r2SCAN predicts that Ga11Sr4Ge12 (space group Pm-3n, no. 223) has a volume per atom of 23 Å³ per atom.
r²SCAN+D4 gives WO2 (tungsten dioxide) (space group P63/mmc, no. 194) a volume per atom of 12 Å³ per atom. As measured, WO2 (P21/c) has a volume of 11.09 Å³/atom (diffraction).
r2SCAN predicts that SnHfO3 (space group R3m, no. 160) has a volume per atom of 14 Å³ per atom.
r2SCAN predicts that BaB2C16 (space group C2/m, no. 12) has a volume per atom of 13 Å³ per atom.